{"formula": "orthorhombic MgCu2SiS4", "sg": "Pmn2_1", "case": "W substituting for Mg, 1 of 4 replaced", "xc": "DFT-PBEsol", "remark": "doubtful", "theoretical widest gap near the Fermi level [eV]": 0.412, "experimental value": "undoped MgCu2SiS4 (Pmn21): optical gap 3.2 eV (at an unstated temperature, by diffuse reflectance)"}
{"formula": "monoclinic YGaI4", "sg": "C2/m", "case": "isolated sheet, 2-layer", "xc": "rVV10", "electron affinity [eV]": 4.2}